Computed values

r2SCAN meta-GGA predicts that As₇Ca₂Pd₁₂ (space group P3̄, #147) has a calculated E_gap of 0.00 eV.

GW (G0W0 from r²SCAN) gives ordered Cd₀.₂₅Zn₀.₇₅Se (space group P4̄m2, #115) a calculated E_gap of 2.36 eV. Measurements on Cd0.25Zn0.75Se (alloy, F-43m) find a band gap of 2.46 eV (film, 15 K, photoluminescence).

HSE06 hybrid DFT predicts that O₆ScSr₂W (space group P1̄, #2) has a calculated E_gap of 0.97 eV.

HSE06 hybrid DFT gives PdS₄Zr₂ (space group Fd3̄m, #227) a calculated E_gap of 0.00 eV.

HSE06 hybrid DFT predicts that BaF₁₀Hf₂ (space group C2/c, #15) has a calculated E_gap of 9.09 eV.

r2SCAN meta-GGA predicts that HfFeAl (space group Imma) has a calculated E_gap of 0.00 eV.

HSE06 hybrid DFT predicts that BiCsI₆Li₂ (space group R3̄, #148) has a calculated E_gap of 3.68 eV.

HSE06 hybrid DFT predicts that Na₂O₃Pu (space group C2/c, #15) has a calculated E_gap of 2.80 eV.

HSE06 hybrid DFT predicts that CdCl₄CsNa (space group P2₁/m, #11) has a calculated E_gap of 5.26 eV.

HSE06 hybrid DFT predicts that Bi₂CsPb₂Rb (space group Imm2, #44) has a calculated E_gap of 0.50 eV.

HSE06 hybrid DFT gives Na₂O₄PuSr (space group P2/m, #10) a calculated E_gap of 3.34 eV.

r2SCAN meta-GGA predicts that Bi₄O₁₁V₂ (space group Cm, #8) has a calculated E_gap of 2.83 eV.

GW (G0W0 from r²SCAN) predicts that α-aluminum phosphate has a calculated E_gap of 9.70 eV. As measured, AlPO4 (phase not stated) has an optical gap of 8.1 eV.

HSE06 hybrid DFT predicts that F₅Mn₆O₇ (space group P1, #1) has a calculated E_gap of 2.05 eV.

HSE06 hybrid DFT gives O₁₀Pa₄Sr (space group I4/mmm, #139) a calculated E_gap of 0.00 eV.

r²SCAN+U+rVV10 gives Cl₇Mo₃S (space group Cm, #8) a calculated E_gap of 3.07 eV.

HSE06 hybrid DFT gives olivine-type CaGaO₄Y (space group Pnma, #62) a calculated E_gap of 5.38 eV.

HSE06 hybrid DFT gives Rb₂Sc₂Se₆U (space group C2/m, #12) a calculated E_gap of 2.36 eV.

HSE06 hybrid DFT predicts that AlF₁₂K₂Zn₃ (space group R3̄m, #166) has a calculated E_gap of 0.00 eV.

HSE06 hybrid DFT gives Rb4Ce3CrS8 (space group R-3m) a calculated E_gap of 1.67 eV.

r2SCAN meta-GGA gives Ca3AgGa3Ge2 (space group P-62m) a calculated E_gap of 0.00 eV.

HSE06 hybrid DFT predicts that Ba₂PaSb₃ (space group C2/m, #12) has a calculated E_gap of 0.97 eV.

HSE06 hybrid DFT predicts that Li₈N₂Po (space group I4₁md, #109) has a calculated E_gap of 2.75 eV.

HSE06 hybrid DFT predicts that RbPd(SO4)2 (space group C2/m) has a calculated E_gap of 2.15 eV.

r²SCAN+U+rVV10 predicts that Cl₈Co₂NaRb (space group P1, #1) has a calculated E_gap of 1.47 eV.

HSE06 hybrid DFT gives Ir₃O₁₂Sr₄Zn (space group P1̄, #2) a calculated E_gap of 0.54 eV.

HSE06 hybrid DFT gives ordered Hg₀.₅Zn₀.₅Se (space group I4̄2d, #122) a calculated E_gap of 1.00 eV.

r2SCAN meta-GGA predicts that O₇PTe₂ (space group Pca2₁, #29) has a calculated E_gap of 0.43 eV.

HSE06 hybrid DFT gives BaGdN₇Si₄ (space group P6₃mc, #186) a calculated E_gap of 4.03 eV.

r2SCAN meta-GGA predicts that Na₂Ru(NO)(NO₂)₄(OH)·2H₂O (space group C2/m, #12) has a calculated E_gap of 2.45 eV.

r2SCAN meta-GGA predicts that AgF₁₁Sb₂ (space group I4/mcm, #140) has a calculated E_gap of 2.25 eV.

r2SCAN meta-GGA predicts that Ca₂InPd₄Sn₃ (space group P4̄m2, #115) has a calculated E_gap of 0.00 eV.